Simulation summary

When a neutral Ga-on-Se antisite (Ga_{Se}) in beta-gallium selenide (32-atom supercell, Se-rich conditions) is calculated with PBEsol+D3(BJ) (remark: doubtful: it includes the strain energy of another functional's geometry), the formation energy is 3.83 eV.
We ran LDA on a (110) slab of rock-salt tin telluride (Fm-3m, cubic) (9.1 Å thick film) (remark: doubtful: it includes the strain energy of another functional's geometry) and found that its surface formation energy is 0.37 J m-2.
We ran LDA on an ultrathin sheet of tin dioxide (P6_3mc, hexagonal) (1-layer-thick film) and found that its me* is 0.35 m0.
We ran GFN1-xTB (tight binding) on WZ indium arsenide and found that its cell volume per atom is 28.1 Å^3/atom. Experiment gives InAs (F-43m) a volume of 27.79 Å³/atom (diffraction).
We ran Stillinger-Weber (force field) on Cd4Hg2SSe5 (P3m1, trigonal) and found that its Hill-averaged shear modulus GH is 27.64 GPa, its Hill-averaged Young's modulus is 70.86 GPa, its C11 is 94.21 GPa, its C12 is 35.41 GPa, its C13 is 32.66 GPa and its C33 is 97.41 GPa.
We ran LDA on a neutral vacant Nb site (Va_{Nb}) in sodium tantalum niobium oxide (Na2TaNbO6) (R-3, rhombohedral) (cell size N_atoms = 40) and found that its total spin magnetic moment of the cell is 5 μB and its largest atomic spin magnetic moment is 0.588 μB.
We ran HSE06@PBE on a (11-20) slab of indium gallium aluminum phosphide (InGaAlP3) (P3m1, trigonal) (7.9 Å thick film) and found that its calculated direct band gap is 2.295 eV.
When a (010) slab of strontium tin sulfide (SrSnS3) (Pnma, orthorhombic) (5.8 Å thick film) is calculated with PBE0@PBE, the valence band maximum below the vacuum level is 7.22 eV.
When the (11-20) surface of Zn2SSe (P3m1) (5.8 Å film) is calculated with PBE+D4, the valence band maximum below the vacuum level is 6.06 eV.
We ran GGA-PBEsol on a (010) slab of lanthanum tantalate (P2/c, monoclinic) (5.7 Å thick film) and found that its E_vac − E_CBM is 2.56 eV.
When a (100) slab of marcasite-type iron diselenide (21.2 Å thick film) is calculated with r²SCAN, the electron work function is 4.66 eV.
We ran MACE-MPA-0 (machine-learned potential) on ordered Sn0.5Si0.5 (P1, triclinic) (remark: doubtful) and found that its cell volume per atom is 24.8 Å^3/atom.
We ran GGA-PBEsol on TiTaC (P3m1) (remark: without LO-TO splitting) and found that its top zone-centre optical mode is 645 cm⁻¹.
When aluminum indium gallium sulfide (AlInGa2S6) (R3, rhombohedral) is calculated with PET-OMAD-S (machine-learned potential), the aggregate shear-wave velocity VS is 2.762 km s⁻¹ and the elastic Debye temperature θD is 347.5 K.
We ran PET-OMat-S (machine-learned potential) on Fe4Mn3Pt (P4/mmm) and found that its C44 is 122.5 GPa and its maximum phonon frequency at Γ (simulation cell) is 291.7 cm⁻¹.
We ran PET-OMAD-S (machine-learned potential) on Sn4S6TeSe (Cm) and found that its incompressibility is 38 GPa.
When a (110) slab of Li-Zn compound LiZn (Pm-3m, cubic) (6.4 Å thick film) is calculated with GGA-PBEsol, the mean nearest-neighbour (NN) spacing is 2.560 Å, the separation of the film's two opposite outermost atomic planes is 4.769 Å and the closest atom–atom distance is 2.462 Å.
We ran vdW-DF2 on a (100) slab of GeIrPtSi (Pmn2_1, orthorhombic) (7.2 Å thick film) and found that its electron work function is 4.83 eV.
When the (100) surface of Cu2Sb-type MnAlGe (P4/nmm) (5.8 Å film) is calculated with optB86b-vdW, the electronic DOS in a window of about ±0.2 eV centered on the Fermi energy is 0.764 states/eV per atom, the spin polarization P close to the Fermi level is -22.73 % and the largest atomic spin magnetic moment is 2.347 μB.
We ran GGA-PBE on a (11-20) slab of CuPt-ordered InSb0.5As0.5 (4.5 Å thick film) and found that its mean nearest-neighbour (NN) spacing is 2.686 Å, its separation of the film's two opposite outermost atomic planes is 3.135 Å and its closest atom–atom distance is 2.632 Å.
When brownmillerite barium indate is calculated with GGA-PBEsol, the unit-cell parameter a is 16.53 Å, the b is 6.135 Å and the cell length c is 5.955 Å. Measurements on it find a = 16.754, b = 6.105, c = 5.973 Å (diffraction, on the paper's own axes).
We ran GGA-PBE on a substitutional Al impurity at the Si site (Al_{Si}) (site 1 of 3) in ordered Si0.75Ge0.25O2 (P1, triclinic) (site fraction 1/6) and found that its substitution energy is 2.28 eV.
We ran GGA-PBE on Ta5Ge3 (Fmmm) and found that its unit-cell parameter a is 9.426 Å, its b is 9.426 Å and its cell length c is 12.10 Å.
When an ultrathin sheet of CdI2-type iron(II) bromide (3 monolayers) is calculated with GGA-PBEsol, the electronic DOS in a window of about ±0.2 eV centered on the Fermi energy is 0.936 states/eV per atom, the spin polarization P close to the Fermi level is -100 % and the largest atomic spin magnetic moment is 3.545 μB.
We ran GGA-PBE on the (010) surface of Ta2O5 (Pmmn) (13.0 Å film) and found that its E_vac − E_CBM is 4.32 eV. Measurements on Ta2O5 (phase not stated) find an electron affinity of 3.2 eV.
When a neutral W-on-Mo antisite (W_{Mo}) (site 3 of 3) in ordered W0.25Mo0.75S2 (Pmm2, orthorhombic) (cell size N_atoms = 24) is calculated with B3LYP, the calculated largest energy gap near the Fermi level is 1.833 eV and the calculated energy separation between the highest filled and lowest empty states is 1.833 eV.
When Ge2SiN4 (I-42d) is calculated with PBEsol+D3, the calculated largest energy gap near the Fermi level is 2.646 eV and the calculated energy separation between the highest filled and lowest empty states is 2.646 eV.
When Be3S2Se2Zn (R3m, rhombohedral) is calculated with HSE, the calculated bandgap is 2.63 eV.
We ran GGA-PBE on a neutral vacant S site (Va_{S}) (site 2 of 4) in mercury zinc gallium sulfide (HgZnGa4S8) (P1, triclinic) (cell size N_atoms = 28) and found that its average outward movement of the atoms coordinating the defect site is -0.116 Å and its largest displacement of a host atom is 0.443 Å.
We ran GGA-PBE on a neutral Cs vacancy in vacancy-ordered double perovskite Cs2SnBr6 (Fm-3m) (36-atom cell) (remark: doubtful) and found that its total spin magnetic moment of the cell is 0.983 μB.
We ran LDA on rhodium copper fluoride (RhCuF8) (Imm2, orthorhombic) and found that its cell volume per atom is 11.5 Å^3/atom.
When ordered In0.25Ga0.75Se (P3m1, trigonal) is calculated with PBE+D3(BJ), the unit-cell parameter a is 3.830 Å, the cell length c is 16.29 Å, the crystallographic density Dx is 5.132 g/cc, the mean nearest-neighbour (NN) spacing is 2.516 Å and the avg. distance from In to its 4 NNs is 2.614 Å.